First-principles data

Zr$_{2}$NiGe$_{2}$ (C2/m) by linear response in r2SCAN => electron-phonon coupling λ 0.47
ScMoSi (Pnma) by linear response in r2SCAN => electron-phonon coupling λ 0.23
Ag$_{3}$Hg (P6$_{3}$/mmc) by linear response in r2SCAN => electron-phonon coupling λ 0.27
Sc$_{2}$RuZn$_{3}$ (P6$_{3}$/mmc), spin-orbit: if heavy by linear response in r2SCAN => electron-phonon coupling λ 0.67
Cu$_{7}$Ag (Pmmm) by linear response in r2SCAN => electron-phonon coupling λ 0.13
Nb$_{4}$ZnSi (P4/mcc) by linear response in r2SCAN => electron-phonon coupling λ 0.55
Cu$_{2}$HfIn (Fm$\bar{3}$m) by linear response in r2SCAN => electron-phonon coupling λ 0.30
Y$_{3}$Pd$_{20}$P$_{6}$ (Fm$\bar{3}$m) by linear response in r2SCAN => electron-phonon coupling λ 0.52
ScTi$_{4}$N$_{5}$ (R$\bar{3}$m), spin-orbit: if heavy by linear response in r2SCAN => electron-phonon coupling λ 0.67
ScS (P63/mmc) by linear response in r2SCAN => electron-phonon coupling λ 0.30 [lab value: ScS (rocksalt, Fm-3m): electron–phonon coupling constant 0.61 (ceramic, by McMillan's formula, specific heat with McMillan formula)]
Sr2Pt4In3 (Cmce) by linear response in r2SCAN => electron-phonon coupling λ 0.43
YZr$_{2}$Ru$_{3}$ (P4/mmm) by linear response in r2SCAN => electron-phonon coupling λ 0.11
ZrNb$_{2}$C$_{3}$ (P$\bar{3}$m1) by linear response in PBEsol => electron-phonon coupling λ 0.61
Pd$_{2}$AsSe (P2$_{1}$/c) by linear response in r2SCAN => electron-phonon coupling λ 0.76
LaAl$_{4}$ (I4/mmm) by linear response in r2SCAN => electron-phonon coupling λ 0.53
ZrNb$_{2}$C$_{2}$ (R$\bar{3}$m), spin-orbit: if heavy by linear response in r2SCAN => electron-phonon coupling λ 0.24
Ho$_{3}$Pd$_{3}$Ga$_{8}$ (Immm) by linear response in r2SCAN => electron-phonon coupling λ 0.36
HoPd₅As (No. 123) by linear response in r2SCAN => electron-phonon coupling λ 0.20
Sc$_{4}$Pd$_{2}$In$_{5}$ (P2/m) by linear response in r2SCAN => electron-phonon coupling λ 0.57
HfZr$_{5}$N$_{5}$ (C2/m) by linear response in r2SCAN => electron-phonon coupling λ 0.61
YRuB$_{2}$ (Pnma) by linear response in r2SCAN => electron-phonon coupling λ 1.14
Sc$_{2}$Os$_{12}$P$_{7}$ (P$\bar{6}$) by linear response in r2SCAN => electron-phonon coupling λ 0.49
PdSi (P2$_{1}$3) by linear response in r2SCAN => electron-phonon coupling λ 0.40
NaZr$_{3}$N$_{4}$ (Pm$\bar{3}$m), spin-orbit: if heavy by linear response in r2SCAN => electron-phonon coupling λ 0.50